Calculated properties

formula & symmetry & case & experimental value & method & volume [Å³/atom] \\
\hline
wurtzite GaN & P63mc & -1.5% biaxial strain in the (0001) plane & unstrained GaN (P63mc): volume 11.52 Å³/atom (diffraction) & Tersoff (force field) & 11.2 \\
Pb3SnSe4 & P4/mmm & +2.4% uniaxial strain along [110] & - & rSCAN & 29.4 \\
dyscrasite (Ag3Sb) & Pmm2 & +1% uniaxial strain along [001] & unstrained Ag3Sb (Pmm2): volume 18.93 Å³/atom (diffraction) & PBEsol & 18.9 \\
cubic Cu4ICl3 & P-43m & -3% biaxial strain in the (111) plane & - & PBEsol & 20.0 \\
B2 FeTi & - & - & volume 13.18 Å³/atom (diffraction) & PBE & 12.9 \\
trigonal SnSeTe & P3m1 & - & - & optB88-vdW & 29.5 \\
argutite (GeO2) & - & -1% biaxial strain in the (001) plane & unstrained GeO2 (P42/mnm): volume 9.26 Å³/atom (diffraction) & PBEsol & 9.4 \\
hexagonal WO3 & P6/mmm & at 6 GPa & WO3 (P6/mmm) at ambient pressure: volume 14.99 Å³/atom (diffraction) & PBEsol & 14.6 \\